Computed values

| compound | symmetry | case | method | remark | result | measured |
|---|---|---|---|---|---|---|
| Y4ZrCu | P4/mmm | on the lattice of Sc4ZrCu | rev-vdW-DF2 | - | density of states within about 0.2 eV of the Fermi level 1.049 states/eV per atom | - |
| InAl3P3As | Pmm2 | - | GGA-PBEsol | without LO-TO splitting | highest zone-center phonon frequency 438 cm⁻¹ | - |
| orthorhombic Cu3Ge | - | +3% biaxial strain in the (010) plane, other dimensions held | PET-OMAD-S (machine-learned potential) | - | energy relative to the unstrained cell 17.13 meV/atom; mean in-plane stress, positive in tension 7.001 GPa | - |
| TiSi2-type RuAl2 | - | +1% biaxial strain in the (100) plane | r²SCAN | doubtful: the gap is so narrow that the bands may be crossed or inverted | calculated band gap 0.09 eV | unstrained RuAl2 (Fddd): band gap = 0.3 eV (polycrystal, 95% dense, Arrhenius fit of resistivity above 500 K) |
| CuGaSn | F-43m | - | r²SCAN | without LO-TO splitting | highest zone-center phonon frequency 170 cm⁻¹ | - |
| Sc3Se2S | Immm | +1% uniaxial strain along [001] | HSE | - | calculated band gap 0.00 eV | - |
| NaLi3Cu4S4 | C2/m | - | PET-OMat-S+D3(BJ) (machine-learned potential) | doubtful: it relaxed to a cell whose proportions differ from the given one's by over 8% | shear modulus (Hill average) 30.48 GPa; Young's modulus (Hill average) 79.02 GPa; highest zone-centre vibration of the computed cell 397.6 cm⁻¹; energy of mixing from NaCuS and LiCuS in the P63/mmc structure -6.413 meV/atom; Poisson's ratio (Hill average) 0.296; longitudinal speed of sound in a polycrystal 4.986 km/s | - |
| Au6In | P4/mmm | - | SevenNet-l3i5 (machine-learned potential) | - | elastic constant C44 8.11 GPa; Poisson's ratio (Hill average) 0.451; longitudinal speed of sound in a polycrystal 2.799 km/s; transverse speed of sound in a polycrystal 0.834 km/s; elastic Debye temperature 103.9 K | - |